Within DFT (PBE), Rb$_{2}$AgCrF$_{6}$ in Fm$\bar{3}$m, No. 225 is found to have an isotropic shear modulus μ (Hill approximation) of 14.96 GPa, an E$_{Hill}$ of 40.45 GPa, an elastic constant C$_{11}$ of 67.28 GPa, an elastic constant C$_{12}$ of 34.74 GPa, an elastic constant C$_{44}$ of 14.14 GPa and a maximum local spin moment of 2.818 μ_B.
ordered Mg$_{0.875}$Zn$_{0.125}$Se in Cmmm, No. 65 was studied in r2SCAN meta-GGA, where its isotropic shear modulus μ (Hill approximation) equals 44.63 GPa, its E$_{Hill}$ equals 109.8 GPa, its ν$_{H}$ equals 0.230, its longitudinal sound velocity v$_{l}$ (polycrystalline) equals 5.356 km s⁻¹ and its isotropic aggregate V$_{S}$ equals 3.172 km s⁻¹.
Cs4P2S5 in Cm was studied in PET-OMat-S (machine-learned potential), where its isotropic shear modulus μ (Hill approximation) equals 4.17 GPa, its E$_{Hill}$ equals 11.34 GPa, its ν$_{H}$ equals 0.361, its longitudinal sound velocity v$_{l}$ (polycrystalline) equals 2.540 km s⁻¹, its isotropic aggregate V$_{S}$ equals 1.185 km s⁻¹ and its Debye temperature from elastic wave velocities equals 117.8 K.
ScInN2 in R-3m was studied in SevenNet-0 (machine-learned potential), where its isotropic shear modulus μ (Hill approximation) equals 80.51 GPa, its E$_{Hill}$ equals 208.4 GPa, its elastic constant C$_{11}$ equals 298.7 GPa, its elastic constant C$_{12}$ equals 124.6 GPa, its elastic constant C$_{13}$ equals 99.67 GPa and its elastic constant C$_{33}$ equals 277.6 GPa.
CdCo3O4 in Cm was studied in PET-OMat-S (machine-learned potential) (remark: not the ground state), where its isotropic shear modulus μ (Hill approximation) equals 27.56 GPa, its E$_{Hill}$ equals 76.63 GPa, its ν$_{H}$ equals 0.390, its longitudinal sound velocity v$_{l}$ (polycrystalline) equals 5.281 km s⁻¹, its isotropic aggregate V$_{S}$ equals 2.240 km s⁻¹ and its Debye temperature from elastic wave velocities equals 317.9 K.
Within PBE+D3, ordered AlSe$_{0.5}$S$_{0.5}$ in P$\bar{6}$m2, No. 187 (lattice parameters set to Ga$_{2}$SeS values) is found to have an isotropic shear modulus μ (Hill approximation) of 20.90 GPa, an E$_{Hill}$ of 52.38 GPa, an elastic constant C$_{11}$ of 95.13 GPa, an elastic constant C$_{12}$ of 23.81 GPa and an elastic constant C$_{13}$ of 13.53 GPa.
Within PET-MAD-S 1.6 (machine-learned potential), ordered In$_{0.375}$Al$_{0.625}$P in P3m1, No. 156 is found to have an isotropic shear modulus μ (Hill approximation) of 39.53 GPa, an E$_{Hill}$ of 100.9 GPa, an elastic constant C$_{11}$ of 131.7 GPa, an elastic constant C$_{12}$ of 53.71 GPa, an elastic constant C$_{13}$ of 36.57 GPa and an elastic constant C$_{33}$ of 160.2 GPa.
Within PET-MAD-S 1.6 (machine-learned potential), SrAgSeH in P4/nmm, No. 129 is found to have an isotropic shear modulus μ (Hill approximation) of 24.79 GPa, an E$_{Hill}$ of 63.32 GPa, an elastic constant C$_{11}$ of 94.58 GPa, an elastic constant C$_{12}$ of 26.33 GPa, an elastic constant C$_{13}$ of 33.24 GPa and an elastic constant C$_{33}$ of 59.03 GPa.
Within PET-OMAD-S (machine-learned potential), Cu3Au-type PdCu$_{3}$ is found to have an isotropic shear modulus μ (Hill approximation) of 55.69 GPa, an E$_{Hill}$ of 150.2 GPa, an elastic constant C$_{11}$ of 203.0 GPa, an elastic constant C$_{12}$ of 145.9 GPa, an elastic constant C$_{44}$ of 86.85 GPa and a ν$_{H}$ of 0.348.
Within PET-OMAD-S (machine-learned potential), zinc-blende InN is found to have an isotropic shear modulus μ (Hill approximation) of 51.67 GPa, an E$_{Hill}$ of 136.9 GPa, an energy relative to wurtzite of 8.17 meV atom⁻¹, a ν$_{H}$ of 0.325, a Vickers hardness (empirical model) of 7.803 GPa and a longitudinal sound velocity v$_{l}$ (polycrystalline) of 5.383 km s⁻¹. In experiments on InN (P63mc), the nanoindentation hardness is 8.8 GPa (295 K, nanoindentation on the basal faces).
Within PET-OMat-S (machine-learned potential), CoAgAl$_{2}$ in P4/mmm, No. 123 is found to have an isotropic shear modulus μ (Hill approximation) of 36.25 GPa, an E$_{Hill}$ of 96.98 GPa, an elastic constant C$_{11}$ of 194.1 GPa, an elastic constant C$_{12}$ of 83.60 GPa, an elastic constant C$_{13}$ of 101.1 GPa and an elastic constant C$_{33}$ of 88.69 GPa.
Within DFT (PBEsol), PbSnS2 in R-3m is found to have an isotropic shear modulus μ (Hill approximation) of 33.56 GPa, an E$_{Hill}$ of 84.91 GPa, an elastic constant C$_{11}$ of 102.3 GPa, an elastic constant C$_{12}$ of 30.58 GPa, an elastic constant C$_{13}$ of 47.09 GPa and an elastic constant C$_{33}$ of 87.63 GPa.
PdNi$_{3}$Pt$_{2}$Si$_{2}$ in Pm, No. 6 was studied in PET-OMat-S (machine-learned potential), where its isotropic shear modulus μ (Hill approximation) equals 49.25 GPa and its E$_{Hill}$ equals 136.1 GPa.
CaY2Ge2 in P4/mbm was studied in PET-OMat-S (machine-learned potential), where its isotropic shear modulus μ (Hill approximation) equals 37.35 GPa, its E$_{Hill}$ equals 93.23 GPa, its elastic constant C$_{11}$ equals 105.9 GPa, its elastic constant C$_{12}$ equals 42.78 GPa, its elastic constant C$_{13}$ equals 40.59 GPa and its elastic constant C$_{33}$ equals 96.14 GPa.
Within PET-MAD-S 1.6 (machine-learned potential), ZnGaAl in P4mm, No. 99 (remark: doubtful: it relaxed to a cell whose proportions differ from the given one's by over 8%) is found to have an isotropic shear modulus μ (Hill approximation) of 18.17 GPa, an E$_{Hill}$ of 49.96 GPa, an elastic constant C$_{11}$ of 80.02 GPa, an elastic constant C$_{12}$ of 60.24 GPa, an elastic constant C$_{13}$ of 50.19 GPa and an elastic constant C$_{33}$ of 124.7 GPa.
GaSb was studied in PBE+D3(BJ), where its isotropic shear modulus μ (Hill approximation) equals 30.57 GPa, its E$_{Hill}$ equals 76.55 GPa, its elastic constant C$_{11}$ equals 79.70 GPa, its elastic constant C$_{12}$ equals 37.31 GPa, its elastic constant C$_{44}$ equals 39.08 GPa and its ν$_{H}$ equals 0.252. Experimentally, GaSb (F-43m) has a shear modulus of 34.2 GPa (isotropic average of measured elastic constants), a Young's modulus of 85 GPa (polycrystal, 298 K), a C11 of 90.89 GPa (zinc blende), a C12 of 40.26 GPa (zincblende, 298 K), a C44 of 43.3 GPa (cubic, 298 K) and a Poisson's ratio of 0.248 (isotropic average of measured elastic constants).
Sc$_{2}$AlN$_{3}$ in I4/mmm, No. 139 was studied in DFT (PBE), where its isotropic shear modulus μ (Hill approximation) equals 154.9 GPa, its E$_{Hill}$ equals 370.2 GPa, its elastic constant C$_{11}$ equals 418.8 GPa, its elastic constant C$_{12}$ equals 53.58 GPa and its elastic constant C$_{13}$ equals 126.7 GPa.
Within MACE-MPA-0 (machine-learned potential), KCu$_{3}$O$_{2}$ in R$\bar{3}$m, No. 166 is found to have an isotropic shear modulus μ (Hill approximation) of 4.12 GPa, an E$_{Hill}$ of 11.92 GPa, an elastic constant C$_{11}$ of 57.36 GPa, an elastic constant C$_{12}$ of 47.10 GPa, an elastic constant C$_{13}$ of 23.74 GPa and an elastic constant C$_{33}$ of 44.33 GPa.
LiBiHf2O6 in Fm-3m was studied in MACE-MPA-0 (machine-learned potential), where its isotropic shear modulus μ (Hill approximation) equals 68.87 GPa, its E$_{Hill}$ equals 182.3 GPa, its elastic constant C$_{11}$ equals 328.3 GPa, its elastic constant C$_{12}$ equals 93.76 GPa, its elastic constant C$_{44}$ equals 47.49 GPa and its ν$_{H}$ equals 0.323.
Within PET-OMAD-S (machine-learned potential), LuIn$_{3}$ in Pm$\bar{3}$m, No. 221 is found to have an isotropic shear modulus μ (Hill approximation) of 19.85 GPa, an E$_{Hill}$ of 53.84 GPa, an elastic constant C$_{11}$ of 81.76 GPa, an elastic constant C$_{12}$ of 52.78 GPa, an elastic constant C$_{44}$ of 24.51 GPa and a ν$_{H}$ of 0.356.
Ti$_{2}$HfCN$_{2}$ in C2/m, No. 12 was studied in PET-MAD-S 1.6 (machine-learned potential), where its isotropic shear modulus μ (Hill approximation) equals 160.7 GPa, its E$_{Hill}$ equals 394.5 GPa, its maximum phonon frequency at Γ (simulation cell) equals 663.7 1/cm and its energy relative to the ordered Imm2 structure equals -6.279 meV atom⁻¹.
Within MACE-MPA-0 (machine-learned potential), Ta$_{3}$V$_{3}$B$_{8}$ in Cm, No. 8 is found to have an isotropic shear modulus μ (Hill approximation) of 220.9 GPa, an E$_{Hill}$ of 544.3 GPa, a ν$_{H}$ of 0.232, a longitudinal sound velocity v$_{l}$ (polycrystalline) of 8.083 km s⁻¹, an isotropic aggregate V$_{S}$ of 4.774 km s⁻¹ and a Debye temperature from elastic wave velocities of 741.6 K.
Within SevenNet-l3i5 (machine-learned potential), Cu is found to have an isotropic shear modulus μ (Hill approximation) of 40.26 GPa, an E$_{Hill}$ of 111.2 GPa, an elastic constant C$_{11}$ of 182.6 GPa, an elastic constant C$_{12}$ of 141.8 GPa, an elastic constant C$_{44}$ of 63.27 GPa and a ν$_{H}$ of 0.381. Measurements on it find a shear modulus of 46 GPa (99.90% pure), a Young's modulus of 125 GPa (annealed), a C11 of 168.4 GPa (cubic, single crystal, 298 K), a C12 of 122.1 GPa (single crystal, 298 K), a C44 of 75.46 GPa (fcc, 300 K, resonant ultrasound spectroscopy) and a Poisson's ratio of 0.36 (298 K).
Pb$_{2}$MgSSe$_{2}$ in Immm, No. 71 was studied in MACE-MPA-0 (machine-learned potential), where its isotropic shear modulus μ (Hill approximation) equals 23.26 GPa, its E$_{Hill}$ equals 60.01 GPa, its ν$_{H}$ equals 0.290, its longitudinal sound velocity v$_{l}$ (polycrystalline) equals 3.455 km s⁻¹, its isotropic aggregate V$_{S}$ equals 1.879 km s⁻¹ and its Debye temperature from elastic wave velocities equals 209.6 K.
PdCoSi in P$\bar{6}$2m, No. 189 was studied in PET-OMat-S (machine-learned potential), where its isotropic shear modulus μ (Hill approximation) equals 74.13 GPa, its E$_{Hill}$ equals 196.7 GPa, its elastic constant C$_{11}$ equals 271.0 GPa, its elastic constant C$_{12}$ equals 143.4 GPa, its elastic constant C$_{13}$ equals 154.9 GPa and its elastic constant C$_{33}$ equals 255.9 GPa.
Within PET-OMAD-S (machine-learned potential), BAlAsSb in R3m, No. 160 is found to have an isotropic shear modulus μ (Hill approximation) of 21.07 GPa, an E$_{Hill}$ of 55.82 GPa, an elastic constant C$_{11}$ of 67.94 GPa, an elastic constant C$_{12}$ of 28.11 GPa, an elastic constant C$_{13}$ of 74.40 GPa and an elastic constant C$_{33}$ of 153.6 GPa.
ordered Ga$_{0.5}$Al$_{0.5}$As$_{0.5}$Sb$_{0.5}$ in Pmm2, No. 25 was studied in DFT (PBEsol), where its isotropic shear modulus μ (Hill approximation) equals 33.91 GPa and its E$_{Hill}$ equals 85.63 GPa.
Within PET-OMat-S (machine-learned potential), C$_{5}$SiN$_{8}$ in I$\bar{4}$, No. 82 is found to have an isotropic shear modulus μ (Hill approximation) of 215.8 GPa, an E$_{Hill}$ of 535.8 GPa, an elastic constant C$_{11}$ of 513.3 GPa, an elastic constant C$_{12}$ of 208.8 GPa, an elastic constant C$_{13}$ of 274.1 GPa and an elastic constant C$_{33}$ of 595.6 GPa.
ordered AlP$_{0.5}$As$_{0.5}$ in Ima2, No. 46 was studied in SevenNet-l3i5 (machine-learned potential), where its isotropic shear modulus μ (Hill approximation) equals 35.59 GPa, its E$_{Hill}$ equals 92.72 GPa, its maximum phonon frequency at Γ (simulation cell) equals 399.8 1/cm and its energy relative to the ordered P$\bar{4}$m2 structure equals 0.755 meV atom⁻¹.
BaPbS$_{2}$ in R$\bar{3}$m, No. 166 was studied in SevenNet-0 (machine-learned potential), where its isotropic shear modulus μ (Hill approximation) equals 21.49 GPa, its E$_{Hill}$ equals 55.96 GPa, its elastic constant C$_{11}$ equals 75.07 GPa, its elastic constant C$_{12}$ equals 32.90 GPa, its elastic constant C$_{13}$ equals 36.14 GPa and its elastic constant C$_{33}$ equals 64.52 GPa.
ordered Sr$_{0.5}$Ca$_{0.5}$O in Pnma, No. 62 was studied in rigid-ion Morse (force field), where its isotropic shear modulus μ (Hill approximation) equals 32.69 GPa, its E$_{Hill}$ equals 86.48 GPa, its ν$_{H}$ equals 0.323, its longitudinal sound velocity v$_{l}$ (polycrystalline) equals 5.479 km s⁻¹, its isotropic aggregate V$_{S}$ equals 2.802 km s⁻¹ and its Debye temperature from elastic wave velocities equals 371.5 K.
Within DFT (PBEsol), O3-KCrS$_{2}$ is found to have an isotropic shear modulus μ (Hill approximation) of 37.41 GPa, an E$_{Hill}$ of 93.41 GPa, an elastic constant C$_{11}$ of 123.1 GPa, an elastic constant C$_{12}$ of 33.37 GPa, an elastic constant C$_{13}$ of 35.46 GPa and an elastic constant C$_{33}$ of 103.5 GPa.